| Compound | Symmetry | Case | Functional | Remark | Result | expt. |
|---|---|---|---|---|---|---|
| tetragonal Pt4W(110) surface | I4/m, No. 87 | 13.2 Å thick film | GGA-PBEsol | - | specific surface energy 2.59 J/m^2 | - |
| tetragonal Mg2Si | P4/nmm, No. 129 | - | r²SCAN | - | average DOS within approximately ±0.2 eV of the Fermi level 0.255 states/eV per atom | - |
| tetragonal ZnZr4Mg | P4/mmm, No. 123 | substitutional Ti impurity at the Zr site (Ti_Zr) (next to 4 Mg and 8 Zr), substituted fraction x = 1/16 | GGA-PBEsol | - | average DOS within approximately ±0.4 eV of the Fermi level 0.982 states/eV per atom | - |
| Ca2Ag5Zn5 | Pmmm | - | HISS | - | average DOS within approximately ±0.4 eV of the Fermi level 0.361 states/eV per atom | - |
| RuB2 | Pmmn | - | GGA-PBEsol | - | average DOS within approximately ±0.4 eV of the Fermi level 0.256 states/eV per atom | - |
| monoclinic PdNiPt2Hf4Ge4 | Cm, No. 8 | - | HSE | - | average bond length from Ni to its 8 closest atoms 2.555 Å; average bond length from Pd to its 8 closest atoms 2.630 Å | - |
| C15 Cr2Nb | - | substitutional Mg impurity at the Nb site (Mg_Nb), substituted fraction x = 1/8 | r2SCAN+rVV10 | - | ΔE_sub 0.94 eV | - |
| Cd5ZnO6 | C2/m | (010) surface, 14.7 Å film | HSE | - | calculated band gap 0.66 eV | Cd5ZnO6 (alloy, Fm-3m): optical gap = 2.88 eV (film, optical absorption) |
| rhombohedral GeSi6C(11-20) surface | R3m, No. 160 | 7.4 Å thick film | HSE | doubtful | calculated minimum direct band gap 0.553 eV | - |
| cubic AlCuCoRu | F-43m, No. 216 | substitutional Ag impurity at the Ru site (Ag_Ru), substituted fraction x = 1/8 | r²SCAN | doubtful: it includes the strain energy of another functional's geometry | ΔE_sub 0.42 eV | - |
| monoclinic Al3Ga2In3P8 | Cm, No. 8 | substitutional Ru impurity at the Ga site (Ru_Ga) (site 1 of 2), substituted fraction x = 1/4 | r²SCAN | - | cell length a 25.88 Å; lattice parameter b 3.997 Å; c-axis length 6.871 Å; average distance from the dopant site to its 4 nearest neighbors 2.283 Å; ΔV_atom/V_atom -0.705 % | - |
| orthorhombic InAu2Cu2Sb | Imm2, No. 44 | - | GGA-PBEsol | - | formation enthalpy -0.01 eV atom⁻¹ | - |
| L12 Rh3Ta(111) surface | - | 17.8 Å thick film | LDA | - | average DOS within approximately ±0.2 eV of the Fermi level 0.748 states/eV per atom | - |
| rhombohedral Zn5Cd2BeTe8 | R3m, No. 160 | neutral Te vacancy defect (Vac_Te) (site 6 of 8), 48 atoms/cell | MS1 | - | calculated largest energy gap near the Fermi level 0.929 eV; calculated ε(lowest unoccupied) − ε(highest occupied) 0.929 eV | - |
| AuCu5 | Cmmm | (100) surface, 5.5 Å film | r2SCAN+SOC | - | specific surface energy 1.62 J/m^2 | - |
| orthorhombic In2ScN3 | Immm, No. 71 | - | r²SCAN | - | cell length a 3.269 Å; lattice parameter b 4.652 Å; c-axis length 9.711 Å; crystal density 7.122 g/cc; mean nearest-neighbour distance 2.285 Å; average bond length from Sc to its 6 closest atoms 2.287 Å | - |